Simulation summary

- Mg2ZrAu4Ge (P4/mmm): HSE elastic stiffness constant C33 140.0 GPa, elastic stiffness constant C44 30.59 GPa, Poisson's ratio from the Hill-averaged bulk and shear moduli 0.354, polycrystalline longitudinal sound velocity 3.477 km/s, vt (polycrystal) 1.653 km/s, θD^el 209.6 K
- Ti3Pd3GeSi2 (P-62m): GGA-PBEsol elastic stiffness constant C33 233.9 GPa, elastic stiffness constant C44 105.5 GPa, Poisson's ratio from the Hill-averaged bulk and shear moduli 0.303, polycrystalline longitudinal sound velocity 6.188 km/s, vt (polycrystal) 3.292 km/s, θD^el 446.0 K
- CdAlSbS (R3m): GGA-PBEsol elastic stiffness constant C33 100.7 GPa, elastic stiffness constant C44 19.78 GPa, Poisson's ratio from the Hill-averaged bulk and shear moduli 0.312, polycrystalline longitudinal sound velocity 4.363 km/s, vt (polycrystal) 2.280 km/s, θD^el 253.4 K
- Mg2Pb3S5 (R-3m): GGA-PBEsol elastic stiffness constant C33 110.9 GPa, elastic stiffness constant C44 48.04 GPa, Poisson's ratio from the Hill-averaged bulk and shear moduli 0.278, polycrystalline longitudinal sound velocity 4.246 km/s, vt (polycrystal) 2.354 km/s, θD^el 277.2 K
- Cd5HgZn2Se8 (P3m1): GGA-PBEsol elastic stiffness constant C33 94.42 GPa, elastic stiffness constant C44 13.95 GPa, Poisson's ratio from the Hill-averaged bulk and shear moduli 0.361, polycrystalline longitudinal sound velocity 3.575 km/s, vt (polycrystal) 1.666 km/s, θD^el 186.7 K
- Ti2CB (P-3m1): GGA-PBEsol elastic stiffness constant C33 359.8 GPa, elastic stiffness constant C44 169.8 GPa, Poisson's ratio from the Hill-averaged bulk and shear moduli 0.233, polycrystalline longitudinal sound velocity 9.404 km/s, vt (polycrystal) 5.549 km/s, θD^el 834.2 K
- NbMo5Pt2 (P-4m2): GGA-PBEsol elastic stiffness constant C33 489.2 GPa, elastic stiffness constant C44 65.51 GPa, Poisson's ratio from the Hill-averaged bulk and shear moduli 0.340, polycrystalline longitudinal sound velocity 5.619 km/s, vt (polycrystal) 2.769 km/s, θD^el 371.3 K
- YGe2TaO8 (I-4): GGA-PBEsol elastic stiffness constant C33 292.4 GPa, elastic stiffness constant C44 65.61 GPa, Poisson's ratio from the Hill-averaged bulk and shear moduli 0.326, polycrystalline longitudinal sound velocity 6.737 km/s, vt (polycrystal) 3.421 km/s, θD^el 521.0 K
- Ti3RhZn2 (P4mm): GGA-PBEsol elastic stiffness constant C33 162.3 GPa, elastic stiffness constant C44 109.2 GPa, polarization-averaged intraband plasma energy 2.774 eV, free-carrier plasma energy in the ab plane 3.256 eV, intraband plasma frequency ωp (E ∥ c) 1.371 eV, product of resistivity and electron mean free path, averaged over directions 17.04 10⁻¹⁶ Ω m²
- Sr4ZnTl (P4/mmm): HSE elastic stiffness constant C33 29.74 GPa, elastic stiffness constant C44 14.00 GPa, Poisson's ratio from the Hill-averaged bulk and shear moduli 0.180, polycrystalline longitudinal sound velocity 2.966 km/s, vt (polycrystal) 1.854 km/s, θD^el 177.4 K
- YHf2N3 (I4/mmm): HSE elastic stiffness constant C33 539.3 GPa, elastic stiffness constant C44 162.8 GPa, Poisson's ratio from the Hill-averaged bulk and shear moduli 0.205, polycrystalline longitudinal sound velocity 6.623 km/s, vt (polycrystal) 4.034 km/s, θD^el 573.4 K
- La2Sc2Si2N (I4/mmm): HSE elastic stiffness constant C33 160.3 GPa, elastic stiffness constant C44 44.91 GPa, Poisson's ratio from the Hill-averaged bulk and shear moduli 0.227, polycrystalline longitudinal sound velocity 5.885 km/s, vt (polycrystal) 3.499 km/s, θD^el 413.1 K
- Ca2BiSbO6 (R-3): GGA-PBEsol elastic stiffness constant C33 169.2 GPa, elastic stiffness constant C44 58.41 GPa, Poisson's ratio from the Hill-averaged bulk and shear moduli 0.294, polycrystalline longitudinal sound velocity 5.854 km/s, vt (polycrystal) 3.162 km/s, θD^el 435.5 K
- Cs2AlBr5 (P4/mmm): PBEsol+D3(BJ) elastic stiffness constant C33 50.54 GPa, elastic stiffness constant C44 11.31 GPa, Poisson's ratio from the Hill-averaged bulk and shear moduli 0.264, polycrystalline longitudinal sound velocity 2.712 km/s, vt (polycrystal) 1.537 km/s, θD^el 157.1 K
- BaRhGa (P4/nmm): GGA-PBEsol elastic stiffness constant C33 20.57 GPa, elastic stiffness constant C44 9.59 GPa, Poisson's ratio from the Hill-averaged bulk and shear moduli 0.245, polycrystalline longitudinal sound velocity 2.782 km/s, vt (polycrystal) 1.618 km/s, θD^el 180.7 K
- Zr3SSeTe4 (P3m1): rVV10 elastic stiffness constant C33 41.76 GPa, elastic stiffness constant C44 11.65 GPa, Poisson's ratio from the Hill-averaged bulk and shear moduli 0.248
- La2GeTiO6 (R-3): GGA-PBEsol elastic stiffness constant C33 175.9 GPa, elastic stiffness constant C44 26.49 GPa, Poisson's ratio from the Hill-averaged bulk and shear moduli 0.364, polycrystalline longitudinal sound velocity 5.237 km/s, vt (polycrystal) 2.419 km/s, θD^el 343.6 K
- TaRhPt (P63/mmc): HSE elastic stiffness constant C33 446.1 GPa, elastic stiffness constant C44 54.48 GPa, Poisson's ratio from the Hill-averaged bulk and shear moduli 0.364, polycrystalline longitudinal sound velocity 4.753 km/s, vt (polycrystal) 2.198 km/s, θD^el 296.3 K
- ZrTi3Au4 (P4mm): GGA-PBEsol elastic stiffness constant C33 225.9 GPa, elastic stiffness constant C44 93.91 GPa, Poisson's ratio from the Hill-averaged bulk and shear moduli 0.307, polycrystalline longitudinal sound velocity 4.481 km/s, vt (polycrystal) 2.363 km/s, θD^el 304.7 K
- RhNiSb (P4/nmm): GGA-PBEsol elastic stiffness constant C33 291.1 GPa, elastic stiffness constant C44 35.45 GPa, polarization-averaged intraband plasma energy 3.247 eV, free-carrier plasma energy in the ab plane 3.429 eV, intraband plasma frequency ωp (E ∥ c) 2.848 eV, product of resistivity and electron mean free path, averaged over directions 30.85 10⁻¹⁶ Ω m²
- HgGa4As4S (R3m): GGA-PBEsol elastic stiffness constant C33 139.8 GPa, elastic stiffness constant C44 32.74 GPa, Poisson's ratio from the Hill-averaged bulk and shear moduli 0.267, polycrystalline longitudinal sound velocity 4.476 km/s, vt (polycrystal) 2.524 km/s, θD^el 293.4 K
- Mg2HgP2 (P3m1): GGA-PBEsol elastic stiffness constant C33 105.8 GPa, elastic stiffness constant C44 24.88 GPa, Poisson's ratio from the Hill-averaged bulk and shear moduli 0.329, polycrystalline longitudinal sound velocity 4.359 km/s, vt (polycrystal) 2.203 km/s, θD^el 272.5 K
- CaWO4 (I41/a): r²SCAN elastic stiffness constant C33 135.6 GPa, elastic stiffness constant C44 34.21 GPa, Poisson's ratio from the Hill-averaged bulk and shear moduli 0.305, polycrystalline longitudinal sound velocity 4.721 km/s, vt (polycrystal) 2.501 km/s, θD^el 353.1 K; vs observed: C33 127 GPa (tetragonal, single crystal, 298 K), C44 34 GPa (single crystal, 293 K), Poisson's ratio 0.293 (tetragonal, 295 K, Hill average of single-crystal elastic constants), longitudinal speed of sound 4.697 km/s (tetragonal, 293 K, Hill average of measured adiabatic single-crystal elastic constants), transverse speed of sound 2.472 km/s (tetragonal, 293 K, Hill average of measured adiabatic single-crystal elastic constants), Debye temperature 348.1 K (tetragonal, 295 K, from elastic constants, Hill average of measured adiabatic single-crystal elastic constants)
- WNbCSn (P-6m2): GGA-PBEsol elastic stiffness constant C33 297.4 GPa, elastic stiffness constant C44 61.37 GPa, Poisson's ratio from the Hill-averaged bulk and shear moduli 0.346, polycrystalline longitudinal sound velocity 4.994 km/s, vt (polycrystal) 2.424 km/s, θD^el 328.5 K
- BaLaO2Cl (P4mm): GGA-PBEsol elastic stiffness constant C33 43.15 GPa, elastic stiffness constant C44 4.60 GPa, Poisson's ratio from the Hill-averaged bulk and shear moduli 0.358
- B3As2Sb (P3m1): r²SCAN elastic stiffness constant C33 312.9 GPa, elastic stiffness constant C44 105.1 GPa, Poisson's ratio from the Hill-averaged bulk and shear moduli 0.150, HV (empirical estimate) 17.31 GPa, polycrystalline longitudinal sound velocity 7.089 km/s, vt (polycrystal) 4.551 km/s
- TiNbRu6 (P4/mmm): GGA-PBEsol elastic stiffness constant C33 389.2 GPa, elastic stiffness constant C44 161.1 GPa, Poisson's ratio from the Hill-averaged bulk and shear moduli 0.312, polycrystalline longitudinal sound velocity 6.363 km/s, vt (polycrystal) 3.327 km/s, θD^el 459.4 K
- Y2CuZnAs2O2 (P-4m2): GGA-PBEsol elastic stiffness constant C33 99.90 GPa, elastic stiffness constant C44 35.54 GPa, Poisson's ratio from the Hill-averaged bulk and shear moduli 0.289, polycrystalline longitudinal sound velocity 4.770 km/s, vt (polycrystal) 2.599 km/s, θD^el 340.3 K
- Rb2ZnCl2Br2 (I4/mmm): GGA-PBEsol elastic stiffness constant C33 34.72 GPa, elastic stiffness constant C44 4.21 GPa, Poisson's ratio from the Hill-averaged bulk and shear moduli 0.315, polycrystalline longitudinal sound velocity 2.851 km/s, vt (polycrystal) 1.481 km/s, θD^el 159.9 K
- Ca2RuRhGe2 (P-4m2): GGA-PBEsol elastic stiffness constant C33 92.71 GPa, elastic stiffness constant C44 34.87 GPa, polarization-averaged intraband plasma energy 2.760 eV, free-carrier plasma energy in the ab plane 2.975 eV, intraband plasma frequency ωp (E ∥ c) 2.270 eV, product of resistivity and electron mean free path, averaged over directions 21.27 10⁻¹⁶ Ω m²
- calcite (CaCO3), at 2.5 GPa: GGA-PBEsol elastic stiffness constant C33 93.83 GPa, elastic stiffness constant C44 37.65 GPa, Poisson's ratio from the Hill-averaged bulk and shear moduli 0.340, polycrystalline longitudinal sound velocity 6.995 km/s, vt (polycrystal) 3.448 km/s, θD^el 505.7 K; vs observed: CaCO3 (R-3c) at ambient pressure: C44 34.1 GPa (Brillouin spectroscopy), Debye temperature 495 K (298 K, from elastic constants, sound velocities); CaCO3 (calcite, R-3c) at ambient pressure: C33 85.57 GPa (single crystal, 300 K), Poisson's ratio 0.32 (isotropic polycrystal average), longitudinal speed of sound 6.64 km/s (isotropic average), transverse speed of sound 3.44 km/s
- Mn6N (P-31m): GGA-PBEsol elastic stiffness constant C33 511.8 GPa, elastic stiffness constant C44 168.1 GPa, Poisson's ratio from the Hill-averaged bulk and shear moduli 0.279, polycrystalline longitudinal sound velocity 7.940 km/s, vt (polycrystal) 4.396 km/s, θD^el 683.4 K